Computed values

Calculations on Sr2CdGe2OS6 in P-421m (on the r2SCAN structure) with PBE0 yield a calculated energy band gap of 4.28 eV. When it is measured, the band gap is 3.62 eV (optical).

With r2SCAN0, we obtain for scheelite-type calcium molybdate a calculated energy band gap of 6.15 eV. In the lab, it shows a band gap of 3.79 eV (tetragonal scheelite, powder, UV-vis diffuse reflectance).

With HSE06 with spin-orbit coupling, we obtain for KSb5S8 in Pc (on the r2SCAN+rVV10 structure) a calculated energy band gap of 2.12 eV. Experimentally, KSb5S8 (Pc) has an optical gap of 1.82 eV (crystalline).

With PBE0, we obtain for cubic Al2Co3Si3O12 in Ia-3d a calculated energy band gap of 5.84 eV.

Calculations on cubic platinum diarsenide in Pa-3 with r2SCAN0 yield a calculated energy band gap of 1.42 eV. In experiments on it, the band gap is 0.5 eV (polycrystal, thermal gap, approximate, sintered sample, resistivity vs temperature).

With LDA, we obtain for orthorhombic Ag2GeS3 in Cmc21 a calculated energy band gap of 0.36 eV. Experiment gives Ag2GeS3 (Cmc21) an optical gap of 2.04 eV (extrapolated as for an indirect gap, at an unstated temperature, by diffuse reflectance, on a polycrystalline sample).